compound & symmetry & system & functional & remark & result & lab value \\
\hline
alpha-NiS(11$\bar{2}$0) surface & #194 & film thickness 6.8 Å & PET-OMAD-S (machine-learned potential) & - & surface energy γ 0.41 J m-2 & - \\
EuGe2-type CaSi$_2$(11$\bar{2}$0) surface & - & film thickness 5.8 Å & PBE & - & DOS near E$_F$ (about ±0.2 eV) 0.494 states/eV per atom & - \\
Hf2ZrSeS5 & - & sheet & PBE & doubtful: it includes the strain energy of another functional's geometry & ΔE$_{mix}$ vs. isostructural 2D Hf$_3$SeS$_5$ and 2D Zr$_3$SeS$_5$ 0.424 meV/atom & - \\
hexagonal Na$_3$Bi(0001) surface & #194 & film thickness 14.4 Å & LDA & doubtful: the gap is so narrow that the bands may be crossed or inverted & calculated direct gap E$_g$,dir 0.103 eV & Na3Bi (6-layer polytype, P63/mmc): band gap 0.07 eV (film, 3 layers, 4.5 K, scanning tunnelling spectroscopy) \\
orthorhombic SrCa & #51 & - & r²SCAN & - & volume 49.8 Å3/atom & - \\
AlSb(110) surface & - & film thickness 10.9 Å & HSE06 & - & conduction band minimum below the vacuum level 4.17 eV & electron affinity 3.65 eV (single crystal, (110) face, photoelectric threshold minus gap) \\
orthorhombic Hg$_2$Mg$_5$ZnS$_4$Se$_4$ & #44 & - & PBEsol & - & volume 24.5 Å3/atom & - \\
orthorhombic CoPd(110) surface & #47 & film thickness 8.5 Å & r²SCAN & doubtful: it includes the strain energy of another functional's geometry & surface energy γ 1.65 J m-2 & - \\